Simulation summary

With DFT (LDA), we obtain for Mo$_{3}$GeSi$_{5}$(010) [Imm2] (19.3 Å slab) (remark: doubtful: it includes the strain energy of another functional's geometry) a surface energy σ of 3.12 J/m^2.
Experiment gives InNb3 (Pm-3n) a volume of 18.64 Å³/atom (diffraction). With DFT-PBEsol, we obtain for InNb$_{3}$ [P4/mmm] a V/N of 18.3 Å³ per atom.
With MS-PBEl, we obtain for Y3ZrIr8 [Cm] (remark: doubtful: the average over energy may be far from the value at the Fermi level itself, and can even change the other way) a DOS within ~0.4 eV of E$_{F}$ of 0.739 states/eV per atom.
Calculations on the (010) surface of Pt3Cu2In [Cmmm] (6.0 Å film) with BEEF-vdW yield a DOS within ~0.2 eV of E$_{F}$ of 0.483 states/eV per atom.
Calculations on AlBNP(11$\bar{2}$0) [P3m1] (9.5 Å slab) with DFT-PBEsol yield a VBM depth below vacuum of 5.05 eV.
With DFT-PBEsol, we obtain for a substitutional H impurity at the O site (site 5 of 8) in Hf$_{2}$BaO$_{5}$ [C2/m] (on 1 of 30 sublattice sites) a calculated maximum gap around the Fermi energy of 2.992 eV and a calculated HOMO-LUMO gap of 0.000 eV.
With HSEsol, we obtain for a neutral Sc vacancy defect in Ga$_{5}$HfSc$_{2}$ [I4mm] (64-atom simulation cell) a DOS within ~0.4 eV of E$_{F}$ of 0.352 states/eV per atom.
With DFT-r2SCAN, we obtain for SnGeTe$_{2}$ [Fdd2] a cell length a of 8.662 Å, a unit-cell parameter b of 12.38 Å, a unit-cell edge length c of 9.158 Å, a D$_{calc}$ of 6.040 g/cm3, a mean nearest-neighbour distance of 2.852 Å and a minimum nearest-neighbour distance of 2.793 Å.
With DFT-HSE06, we obtain for a substitutional Cd impurity at the Hg site in HgNaRb$_{2}$F$_{6}$ [Fm$\bar{3}$m] (on 1 of 4 sublattice sites) (remark: doubtful: it includes the strain energy of another functional's geometry) an energy of substitution of -2.66 eV.
Calculations on a substitutional Er impurity at the Sc site in wolframite-type NbScO$_{4}$ (on 1 of 4 sublattice sites) with DFT-PBEsol yield a total magnetic moment per cell of 3 Bohr magnetons and a largest on-site spin moment of 2.869 Bohr magnetons.
Calculations on NiPdCo(100) [C2/m] (10.6 Å slab) with HISS yield a DOS within ~0.2 eV of E$_{F}$ of 0.264 states/eV per atom, a spin polarization around the Fermi energy of -19.56 % and a largest on-site spin moment of 2.341 Bohr magnetons.
With rev-vdW-DF2, we obtain for a substitutional Ru impurity at the Ge site in Hf$_{3}$Ge$_{2}$ [P4/mbm] (on 1 of 12 sublattice sites) (remark: doubtful: it includes the strain energy of another functional's geometry) an energy of substitution of 1.12 eV.
Calculations on a (100) film of CaIrSn (about 11 Å thick (on the ordered crystal's own axes), with Sr for the outermost Ca) with DFT-r2SCAN yield a work function of 2.97 eV.
With BEEF-vdW, we obtain for the (11-20) surface of SrCa2Mg2Ga2 [R-3m] (7.3 Å film) a work function of 3.35 eV.
Calculations on a sheet of PbAt2 [R-3m] (3 layers) with rVV10 yield a conduction band minimum below the vacuum level of 4.20 eV.
With r²SCAN+rVV10, we obtain for the (10-10) surface of NbPdSi [P-62m] (14.8 Å film) a work function of 4.47 eV.
Calculations on MnMoV$_{2}$(110) [Fm$\bar{3}$m] (8.3 Å slab) with DFT-HSE06 yield a calculated E$_{g}$ of 0.00 eV.
With DFT (LDA), we obtain for a substitutional Ir impurity at the Al site in AlCo$_{2}$Si$_{2}$ [P$\bar{3}$m1] (on 1 of 6 sublattice sites) a DOS within ~0.4 eV of E$_{F}$ of 0.476 states/eV per atom.
With DFT-r2SCAN, we obtain for Mo$_{15}$Nb [Pm$\bar{3}$m] a DOS within ~0.4 eV of E$_{F}$ of 0.560 states/eV per atom.
With DFT-PBEsol, we obtain for a neutral Y vacancy defect (site 2 of 2) in Y$_{6}$Sb$_{5}$Se [C2/m] (relative to the pure elements, supercell of 36 atoms) (remark: doubtful) an E$_{form}$ of 3.82 eV.
Calculations on a neutral Na vacancy defect (site 2 of 2) in PbCdNa$_{2}$O$_{4}$ [P2/m] (32-atom simulation cell) with DFT-r2SCAN yield an avg. 1NN radial relaxation around the defect (+ outward, − inward) of 0.071 Å and a maximum host-atom displacement Δr$_{max}$ of 0.088 Å.
Calculations on AgCu$_{3}$Pd$_{6}$Sr$_{2}$ [P$\bar{6}$m2] with BEEF-vdW yield an E$_{form}$ of -0.38 eV/atom.
With vdW-DF3-opt1, we obtain for GaNiLa$_{2}$Si$_{2}$(100) [Imm2] (8.3 Å slab) (remark: doubtful: it includes the strain energy of another functional's geometry) a surface energy σ of 1.43 J/m^2.
With r²SCAN+SOC, we obtain for Ga$_{4}$Au$_{2}$Sc$_{3}$(001) [C2/m] (21.9 Å slab) (remark: doubtful: it includes the strain energy of another functional's geometry) a surface energy σ of 1.14 J/m^2.
Calculations on Zn$_{3}$Au$_{4}$Pd$_{2}$Mg$_{3}$ [Imm2] with OFR2 (remark: doubtful: it includes the strain energy of another functional's geometry) yield an energy of mixing ΔE$_{mix}$ (reference states: MgPd$_{2}$Zn and MgAu$_{2}$Zn, both in space group I4/mmm) of 5.924 meV atom⁻¹.
Calculations on a substitutional I impurity at the Se site in a sheet of GaInSeTe (on 1 of 9 sublattice sites) with DFT-r2SCAN (remark: doubtful) yield a total magnetic moment per cell of 0.499 Bohr magnetons and a largest on-site spin moment of 0.023 Bohr magnetons.
With MS-PBEl, we obtain for NiPdCu4Zn6 [I4/mmm] (remark: doubtful: it includes the strain energy of another functional's geometry) an energy of mixing ΔE$_{mix}$ (reference states: NiCu$_{2}$Zn$_{3}$ and PdCu$_{2}$Zn$_{3}$, both in space group P4/mmm) of 12.51 meV atom⁻¹.
Calculations on a neutral O vacancy defect (next to 2 Ru and 1 W) in Ru$_{2}$WNbO$_{8}$ [Pmmm] (relative to the pure elements, supercell of 36 atoms) with DFT-r2SCAN yield an E$_{form}$ of 4.27 eV.
With PET-OMat-S (machine-learned potential), we obtain for Hf$_{7}$C$_{2}$N$_{5}$ [I4/mmm] a bulk modulus K of 251 GPa.
Calculations on a substitutional Hf impurity at the Ca site in IrLaCa [Pnma] (on 1 of 8 sublattice sites) with OFR2 (remark: doubtful: it includes the strain energy of another functional's geometry) yield an energy of substitution of 0.49 eV.
Calculations on a substitutional Bi impurity at the Se site (site 6 of 9) in Sn$_{3}$Ti$_{2}$SSe$_{9}$ [P1] (on 1 of 18 sublattice sites) with rVV10 yield a cell length a of 3.765 Å, a unit-cell parameter b of 7.101 Å, a unit-cell edge length c of 15.29 Å and a change in average atomic volume of 5.059 %.
With DFT-r2SCAN, we obtain for ZrSi2 [P21/m] a bulk modulus K of 130 GPa.